Calculated properties

Ge1 N4 Si1 Zn2 [Pc] was studied in PET-OMat-S (machine-learned potential), where its mean atomic volume equals 11 Å^3/atom.

Within PBEsol, CdZn2S2Se [Imm2] is found to have a mean atomic volume of 22 Å^3/atom.

Pb6 Se1 Te5 [P3̄m1] (ε_[112̄0] = -2%, uniaxial) was studied in PBEsol, where its mean atomic volume equals 32 Å^3/atom.

Within r²SCAN, Cu2 Hf1 In2 O8 Sn1 [Imm2] is found to have a mean atomic volume of 13 Å^3/atom.

Within r²SCAN+D3(BJ), Cd4 Se1 Te3 [Pmm2] is found to have a mean atomic volume of 33 Å^3/atom.

Within PBE, CsCl-type TiRu (ε_[110] = +1.2%, uniaxial) is found to have a mean atomic volume of 15 Å^3/atom. Experiment gives unstrained TiRu (Pm-3m) a volume of 14.47 Å³/atom (diffraction).

Within PBEsol, ThGa2 [I41/amd] is found to have a mean atomic volume of 22 Å^3/atom. In experiments on it, the volume is 21.95 Å³/atom (diffraction).

NaCl-type RbBr was studied in PBE, where its mean atomic volume equals 43 Å^3/atom. In experiments on it, the volume is 40.65 Å³/atom (diffraction).

Li1 S2 Sc1 [R3̄m] (under biaxial strain of -3% in the (0001) plane) was studied in PET-OMAD-S+D3(BJ) (machine-learned potential), where its mean atomic volume equals 16 Å^3/atom.

K5Cr8O16 [P-1] was studied in PBE+U, where its mean atomic volume equals 14 Å^3/atom.

Ba2 Bi1 S6 Ta1 [Fm3̄m] was studied in PBEsol, where its mean atomic volume equals 26 Å^3/atom.

Within PET-MAD-S 1.6 (machine-learned potential), N4 Nb2 Ta1 Zr1 [P6̄m2] is found to have a mean atomic volume of 11 Å^3/atom.

C36 NbCo₂ (at 5 GPa) was studied in r²SCAN, where its mean atomic volume equals 12 Å^3/atom. Experiment gives NbCo2 (Fd-3m) at ambient pressure a volume of 12.95 Å³/atom (diffraction).

Within PBEsol, Ag1 C1 N1 S1 [P6₃mc] is found to have a mean atomic volume of 22 Å^3/atom. When Ag1 C1 N1 S1 (C2/c) is measured, the volume is 18.00 Å³/atom (293 K, diffraction).

Within PET-MAD-S 1.6 (machine-learned potential), Al1 Na1 Si1 [P4/nmm] (ε_[001] = +1.5%, uniaxial) is found to have a mean atomic volume of 21 Å^3/atom. In experiments on unstrained Al1 Na1 Si1 (P4/nmm), the volume is 21.03 Å³/atom (diffraction).

Within SevenNet-l3i5 (machine-learned potential), Pd6Ge2Si [P-62c] is found to have a mean atomic volume of 15 Å^3/atom.